zinc blende boron monophosphide (F4̄3m) by HSE03 → calculated direct band gap 4.147 eV; vs lab value: BP (F-43m): smallest direct gap = 4.25 eV (film, photo- and electroreflectance)
AlGaNAs (Cm) by DFT-r2SCAN → DOS near EF (about ±0.2 eV) 0.106 states/eV per atom
In₂TeSe (R3m) by DFT (LDA) → mean atomic volume 31 Å³ per atom
Cu2CoSnS4 (Fmm2), +3% uniaxial strain along [010] by DFT (LDA) → max. atomic spin moment ms 1.721 μB
PbCdSSe (P4/mmm) by DFT-PBEsol → elastic stiffness c13 27.44 GPa, elastic stiffness c33 144.7 GPa, elastic stiffness c44 19.99 GPa, Poisson's ratio (Hill) 0.299, polycrystalline longitudinal sound velocity 3.691 km/s, vt (polycrystal) 1.976 km/s
WMoS2Se2 (P3m1) by vdW-DF-cx (remark: doubtful: it includes the strain energy of another functional's geometry) → enthalpy of formation -0.8 eV per atom
CaMn₂PAs (P3m1), external pressure of 8 GPa by DFT-PBE (remark: doubtful) → shortest P–neighbor distance in the first coordination shell 2.245 Å
TiSiC₂ (P3m1) by DFT-r2SCAN → enthalpy of formation -0.3 eV per atom
rock-salt TiN (Fm-3m), +3.6% shear strain between [110] and [001] by DFT-PBE → nearest-neighbor distance averaged over all atoms 2.125 Å, shortest N–neighbor distance in the first coordination shell 2.125 Å, distance from nitrogen to the furthest atom in its first coordination sphere 2.125 Å
Hg₆S₃Se₂Te (P3m1) by MACE-MPA-0 (machine-learned potential) → enthalpy of formation -0.2 eV per atom
Fe₂Ru₃Ni₃ (Pmmm) by DFT-PBEsol → volumetric mass density 10.45 g/cm³, nearest-neighbor distance averaged over all atoms 2.535 Å, lattice parameter a 3.562 Å, unit-cell parameter b 3.615 Å, c 7.295 Å, avg. NN distance at the Ru site (12 neighbors) 2.555 Å
CsYOS (Pmm2) by DFT-PBE → enthalpy of formation -2.0 eV per atom